formula, space group, system, functional, remark, result, measured
HfTiRuCu, P4mm, "(110) surface, 4.4 Å film", DFT-PBE, doubtful: it includes the strain energy of another functional's geometry, E_surf 1.9 J/m2, -
Al1 Ru1, -, "(110)-cut slab, approx. thickness 8 Å, Ga instead of the outermost Al", DFT-PBE, -, electronic density of states near the Fermi level (within about 0.2 eV) 0.928 states/eV per atom, -
Mg1 Mn1 O8 Rh4, "F-43m, cubic", -, DFT-PBE, doubtful, harmonic average of the effective mass of holes over crystal directions 1.794 mₑ, -
Sn2TeS, P4/mmm, -, DFT-r2SCAN, -, V/N 29 Å3/atom, -
Zn7CdS4Se3Te, Pm, -, DFT-PBEsol, -, effective mass of electrons 0.11 mₑ, -
Bi1 I2 Sb1 Se2, "Pmc2_1, orthorhombic", "2D slab, 1L", HSE06@PBE, -, theoretical bandgap energy 2.1 eV, -
Ge1 Si7, "Pmm2, orthorhombic", "gallium incorporated on the germanium sublattice (Ga_Ge), sublattice concentration 1/4", DFT-PBE, doubtful: it includes the strain energy of another functional's geometry, ΔE_sub 0.6 eV, -
Ge8 Si1 Sn3, "P31m, trigonal", -, DFT-PBEsol, -, enthalpy of formation 0.1 eV/atom, -
1T-titanium diselenide, "P-3m1, trigonal", "2D slab, 5-layer", DFT (LDA), -, workfunction 5.6 eV, -
hexagonal lanthana, -, -, HSE06@PBE, -, theoretical bandgap energy 5.7 eV, band gap = 5.5 eV
Si1 Sn1, "P-6m2, hexagonal", "(0001) face, 13.9 Å slab, dangling bonds saturated with H", SCAN, -, theoretical bandgap energy 0.5 eV, -
ZnHgSTe, P3m1, "(11-20) surface, 6.5 Å film", PET-OMat-S (machine-learned potential), -, E_surf 0.2 J/m2, -
Ba3 Rb1, "P6_3/mmc, hexagonal", -, RPBE, -, enthalpy of formation 0.2 eV/atom, -
ThCl4, I41/amd, "(110) surface, 14.9 Å film", HSEsol, -, ionization potential 9.1 eV, -
cubic perovskite barium ruthenate, -, -, DFT-PBEsol, -, net spin moment 0.3 μB/atom, saturation moment per atom = 0.16 μB (3C cubic perovskite)
K1 Na1 Te1, "Pnma, orthorhombic", -, PBE+D4, -, theoretical min. direct gap 1.892 eV, -